DFT results

Q: What does r2SCAN+U, of the electrons alone, at long wavelengths give for triclinic MgWO4 (P-1)?
A: The linear birefringence is 0.242 and the refractive index is 1.927.
Experiment gives MgWO4 (P2/c) a refractive index of 2.0478 (at 633 nm, middle principal value, prism coupler).